Ca2PdPt in #225 by DFT-r2SCAN → electron-phonon interaction constant lambda 0.099, electronic mean free path ℓ at room temperature 32.55 nm
LaAuGa in Imm2 by DFT-HSE06 → density of states within about 0.4 eV of the Fermi energy 0.367 states/eV per atom
Ge2Sn2S3Se in R3m by DFT-r2SCAN (remark: doubtful: it relaxed to a cell whose proportions differ from the given one's by over 8%) → lowest optical phonon frequency at Γ (imaginary shown as negative) 40.47 cm⁻¹
rhombohedral Sb2Te3 in R-3m, -0.8% uniaxial strain along [1-100] by optB88-vdW → V/N 33.4 Å3/atom; vs expt.: unstrained Sb2Te3 (R-3m): volume 31.97 Å³/atom (302 K, diffraction)
Ag2HfSe3 in Imm2 by DFT-PBEsol → θ_D from elastic constants 126.9 K
CaAg2Se2 in #164 by DFT-r2SCAN → calculated smallest direct gap 1.025 eV
copper monoxide (CuO) in #131 by DFT-HSE06 → density of states within about 0.2 eV of the Fermi energy 0.377 states/eV per atom, mean Fermi velocity ⟨v_F⟩ 3.990 10⁵ m/s
Cu3AlNi2 in P3m1 by PBEsol+DMFT → largest long-lived d-shell local moment in the paramagnetic state 0.279 Bohr magnetons, maximum equal-time d-shell moment 1.021 Bohr magnetons, ratio of the quasiparticle effective mass to the band mass 1.687
Cu2CdGeS4 in I-42m by DFT-r2SCAN → harmonic average of the effective mass of holes over crystal directions 0.360 m_0
LaTi2Si4 in I4/mmm, on the lattice of LaTi2Ga4 by DFT-PBEsol → electrical resistivity at 300 K 65.2 μΩ·cm
Zr2Ge in #129 by vdW-DF2 → density of states within about 0.2 eV of the Fermi energy 0.759 states/eV per atom, VRH shear modulus G 46.21 GPa, isotropic Young's modulus in the Voigt–Reuss–Hill (VRH) scheme 120.1 GPa, elastic tensor component C11 133.3 GPa, elastic tensor component C12 91.74 GPa, elastic tensor component C13 59.11 GPa
LaIrAl3 in #107, at the lattice parameters of LaIrGa3 by DFT-r2SCAN → density of states within about 0.2 eV of the Fermi energy 0.596 states/eV per atom
Zn2PbSeS3 in Cm by DFT-PBEsol → enthalpy of formation -0.44 eV/atom
Ta3Al5 in #65 by DFT-PBEsol → enthalpy of formation -0.22 eV/atom
Ag3TaS2Te2 in #5, at the lattice parameters of Ag3BiS2Te2 by DFT-r2SCAN (remark: without LO-TO splitting) → highest-frequency Γ mode without LO–TO splitting 384 cm⁻¹
CaMg3H4N4 in #3 by vdW-DF-cx → enthalpy of formation -0.81 eV/atom
CsAgMgTe2 in #119 by r2SCAN+rVV10 → V/N 33.0 Å3/atom
Na2PbGeTeSe3 in #8 by r2SCAN+rVV10 → V/N 26.3 Å3/atom
KNaPb2Br6 in #146 by PET-OMat-S+D3(BJ) (machine-learned potential) → lowest optical phonon frequency at Γ (imaginary shown as negative) 36.09 cm⁻¹
Mn2FeNi9 in #164 by DFT-PBEsol → density of states within about 0.4 eV of the Fermi energy 0.937 states/eV per atom, spin polarization around the Fermi energy -3.02 %, VRH shear modulus G 109.3 GPa, isotropic Young's modulus in the Voigt–Reuss–Hill (VRH) scheme 279.3 GPa, elastic tensor component C11 383.0 GPa, elastic tensor component C12 136.0 GPa
Cu2Co2PtNi in #123, -1% biaxial strain parallel to (001) by SevenNet-l3i5 (machine-learned potential) → V/N 12.2 Å3/atom
NiCu5 in #10 by BEEF-vdW (remark: doubtful: it includes the strain energy of another functional's geometry) → enthalpy of formation 0.03 eV/atom
stannous selenide (SnSe) in #166 by DFT (LDA) (remark: without LO-TO splitting) → highest-frequency Γ mode without LO–TO splitting 206 cm⁻¹
MgLu2RhO6 in #148 by DFT-PBEsol → V/N 11.4 Å3/atom